DFT results

formula & space group & case & functional & result & observed \\
\hline
Be8CoIrAl2 & P-4m2 & 1 + 1 superlattice & hybrid DFT (HSE06) & mass density 5.789 g/cc; mean nearest-neighbour (NN) spacing 2.224 Å; lattice parameter a 4.245 Å; lattice constant c 6.004 Å; mean Co–neighbor distance (16 nearest neighbors) 2.504 Å; mean Ir–neighbor distance (16 nearest neighbors) 2.528 Å & - \\
orthorhombic Pt-Pd-Fe-Co compound Pt2Pd2Fe3Co3 & Pmm2 & 1/1 superlattice & DFT (r2SCAN) & net spin moment 1.58 μB per atom & - \\
hexagonal strontium oxide SrO & P63/mmc & - & DFT (LDA) & GH 52.63 GPa; VRH-averaged elastic modulus E 134.4 GPa; single-crystal elastic constant C11 165.8 GPa; single-crystal elastic constant C12 76.67 GPa; single-crystal elastic constant C13 42.80 GPa; single-crystal elastic constant C33 250.7 GPa & SrO (Fm-3m): shear modulus = 58.7 GPa (300 K, Hill average of single-crystal elastic constants), Young's modulus = 142.3 GPa (300 K, Hill average of single-crystal elastic constants) \\
tetragonal Hf-Pd-Cu compound HfPd2Cu & P4/mmm & - & DFT (r2SCAN) & computed band-gap energy 0.00 eV & - \\
orthorhombic Cu2GeSSe2 & Cmc21 & - & N12 & ΔHf -0.23 eV per atom & - \\
cubic yttrium gallium carbide Y3GaC & Pm-3m & - & PET-MAD-S 1.6 (machine-learned potential) & cell volume per atom 22.8 Å³/atom & - \\
rock-salt InSb & Fm-3m & - & OFR2 & cell volume per atom 27.4 Å³/atom & InSb (F-43m): volume = 34.12 Å³/atom (diffraction) \\
Ba2ZrNbO6 & P4/mmm & 1 + 1 superlattice & DFT (r2SCAN) & mass density 6.430 g/cc; mean nearest-neighbour (NN) spacing 2.227 Å; lattice parameter a 5.872 Å; lattice constant c 4.155 Å; mean Zr–neighbor distance (6 nearest neighbors) 2.105 Å; mean Nb–neighbor distance (6 nearest neighbors) 2.048 Å & - \\